Simulation summary

- Bi2Ba4S(110) surface (C2/m), 8.9 Å slab: DFT (PBEsol) theoretical E_g^dir 0.757 eV
- Ag2SnS2Te (Cmc21), (100) surface, 6.1 Å film: HSE06 hybrid DFT theoretical E_g^dir 2.335 eV
- ScSCl (Pmmn), sheet, 3 layers: TASK theoretical E_g^dir 3.151 eV
- digallium trisulfide (Ga2S3) (Cm), (010) surface, 5.5 Å slab: HSEsol theoretical E_g^dir 2.266 eV; vs lab value: bulk Ga2S3 (monoclinic, Cc): band gap 3.05 eV (single crystal, 300 K, thermoreflectance)
- Al2InBAs4(11-20) surface (R3m), 7.9 Å slab: HSE06 hybrid DFT theoretical E_g^dir 1.772 eV
- AlAsSiS (P3m1), freestanding sheet, 3-layer: HSEsol theoretical E_g^dir 1.723 eV, reciprocal of the direction-averaged inverse hole effective mass 0.178 m_e
- cadmium diiodide (CdI2) (R-3m): r²SCAN+D3(BJ) theoretical E_g^dir 2.908 eV; vs lab value: CdI2 (P63mc): smallest direct gap 3.8 eV (at an unstated temperature, by optical reflectivity, on a single crystal)
- Zn3BeS4 (I-42m): vdW-DF2 theoretical E_g^dir 2.671 eV